Calculated properties

Q: What does PET-OMat-S (machine-learned potential) give for ZnLa₂P₂Te (space group No. 187)?
A: The B_0 is 46 GPa.

Q: What does PET-MAD-S 1.6+D3(BJ) (machine-learned potential) give for InGa₂Al₂P₅ (space group No. 8)?
A: The B_0 is 78 GPa.

Q: What does DFT-LDA give for WAs (space group No. 109)?
A: The B_0 is 230 GPa.

Q: What does PET-OMAD-S (machine-learned potential) give for half-Heusler ScNiSb?
A: The B_0 is 108 GPa.

Q: What does DFT-LDA give for LiCoGa₂ (space group No. 225)?
A: The B_0 is 130 GPa.

Q: What does SCAN give for wurtzite indium monoarsenide (space group No. 186)?
A: The B_0 is 60 GPa.
As measured, InAs (F-43m) has a bulk modulus of 58 GPa.

Task: estimate the PET-OMat-S+D3(BJ) (machine-learned potential) result for rhombohedral diantimony triselenide.
Answer: B_0 40 GPa
In the lab, Sb2Se3 (Pnma) shows a bulk modulus of 32.7 GPa (powder, pressure-volume equation of state).

Task: estimate the PET-MAD-S 1.6 (machine-learned potential) result for CsCl-type InRh (space group Pm-3m) (on the lattice of ZrRh).
Answer: B_0 101 GPa

Task: estimate the SevenNet-l3i5 (machine-learned potential) result for Hf2Zr2TiSe10 (space group R-3m) (remark: doubtful: it relaxed to a cell whose proportions differ from the given one's by over 8%).
Answer: B_0 81 GPa

Q: What does MACE-MPA-0 (machine-learned potential) give for Ag₂AuSn (space group No. 6)?
A: The B_0 is 72 GPa.

Task: estimate the EAM (force field) result for CoAl₃ (space group No. 123).
Answer: B_0 87 GPa

Q: What does PET-MAD-S 1.6+D3(BJ) (machine-learned potential) give for Ag₄ClI₃ (space group No. 156)?
A: The B_0 is 20 GPa.

Q: What does GFN1-xTB (tight binding) give for B2NP (space group Cm)?
A: The B_0 is 227 GPa.

Q: What does GGA-PBEsol give for Cu₂InAlO₄ (space group No. 164)?
A: The B_0 is 151 GPa.

Q: What does GGA-PBE give for NaAgSc2Te4 (space group P4/mmm)?
A: The B_0 is 51 GPa.

Q: What does MACE-MPA-0 (machine-learned potential) give for B2 NiAl (space group Pm-3m) (on the lattice of IrAl)?
A: The B_0 is 81 GPa.
Experimentally, unstrained NiAl (Pm-3m) has a bulk modulus of 166 GPa.